Simulation summary

compound & symmetry & case & functional & remark & result & experiment \\
\hline
Nb$_{3}$Mo$_{3}$SnGe & R3, No. 146 & Sb$_\text{Sn}$ defect, site fraction 1/4 & hybrid DFT (HSE06) & - & electronic DOS in a window of about ±0.4 eV centered on the Fermi energy 0.330 states/eV per atom & - \\
MgAg$_{2}$SiSSe$_{3}$ & Cm, No. 8 & Cl$_\text{Se}$ defect (site 1 of 2), site fraction 1/12 & DFT-PBEsol & - & M$_{tot}$ per cell 1 μ_B; largest on-site spin moment 0.226 μ_B & - \\
Rb$_{3}$NaMo$_{2}$O$_{8}$ & P-3m1, No. 164 & Ta$_\text{Mo}$ defect, site fraction 1/6 & WC & - & calculated largest energy gap near the Fermi level 4.316 eV; calculated gap between the highest occupied and lowest unoccupied levels 0.000 eV & undoped Rb3NaMo2O8 (P-3m1): optical gap 4.84 eV (UV-vis-NIR diffuse reflectance edge) \\
BaPdP(11-20) surface & P6$_{3}$/mmc, No. 194 & t$_{film}$ = 8.3 Å & DFT (r2SCAN) & - & E$_{vac}$ − E$_{F}$ 3.09 eV & - \\
Sc$_{6}$RhTe$_{2}$ & P31m, No. 157 & Rh$_\text{Sc}^{0}$ defect (14-fold site), periodic cell with 27 atoms & DFT-PBEsol & - & electronic DOS in a window of about ±0.4 eV centered on the Fermi energy 0.944 states/eV per atom & - \\
ZrS$_{3}$ & - & Cl$_\text{S}$ defect (3-fold site) in a sheet, Cl doping level: 8.33% & DFT-PBEsol & doubtful & M$_{tot}$ per cell 0.200 μ_B; largest on-site spin moment 0.068 μ_B & - \\
VFe$_{2}$Pt$_{6}$ & Fmmm, No. 69 & - & MACE-MPA-0 (machine-learned potential) & - & G$_{H}$ 93.43 GPa; isotropic Young's modulus in the Voigt–Reuss–Hill (VRH) scheme 247.6 GPa; highest Gamma-point phonon wavenumber of the calculated cell 263.4 cm⁻¹; Poisson's ratio (Voigt–Reuss–Hill average) 0.325; longitudinal wave velocity of the polycrystalline aggregate 4.617 km/s; speed of sound (shear waves, polycrystal) 2.351 km/s & - \\
Ca$_{3}$IrSn$_{3}$ & P-1, No. 2 & Va$_\text{Ca}^{0}$ defect (8-fold site), 28-atom supercell, elemental reference states & DFT-PBEsol & - & energy of formation 2.91 eV & - \\
PtNi$_{3}$(010) surface & C2/m, No. 12 & t$_{film}$ = 7.8 Å & mBEEF & - & electronic DOS in a window of about ±0.2 eV centered on the Fermi energy 0.641 states/eV per atom; spin polarization near the Fermi level -50.43 %; largest on-site spin moment 1.066 μ_B & - \\
Ag$_{2}$PdSnF$_{8}$ & P-1, No. 2 & - & hybrid DFT (HSE06) & - & calculated minimum vertical band gap 2.861 eV & - \\
CdHgZnTe$_{3}$ & P3m1, No. 156 & Va$_\text{Te}^{0}$ defect (site 1 of 6), 36-atom supercell, elemental reference states & hybrid DFT (HSE06) & - & energy of formation 2.02 eV & - \\
In2AlP3 & Cmc21 & (110) surface, 11.9 Å film & DFT-PBEsol & - & calculated minimum vertical band gap 1.609 eV & - \\
La$_{6}$InPb$_{2}$ & P-62m, No. 189 & - & DFT (r2SCAN) & - & electronic DOS in a window of about ±0.4 eV centered on the Fermi energy 1.293 states/eV per atom & - \\
Ca3Cu2Ga9 & C2/m & neutral Ga vacancy (8-fold site), 28-atom cell, from the pure elements & DFT (r2SCAN) & - & energy of formation 1.21 eV & - \\
Hg$_{2}$Zn$_{3}$Se$_{4}$Te & R3m, No. 160 & Va$_\text{Zn}^{0}$ defect (next to 4 Se), 40-atom supercell, elemental reference states & hybrid DFT (HSE06) & doubtful: it includes the strain energy of another functional's geometry & energy of formation 3.85 eV & - \\
In$_{4}$Ga$_{2}$PAs$_{5}$ & Pmm2, No. 25 & Va$_\text{In}^{0}$ defect (site 3 of 4), 24-atom supercell, elemental reference states & DFT (r2SCAN) & - & energy of formation 3.92 eV & - \\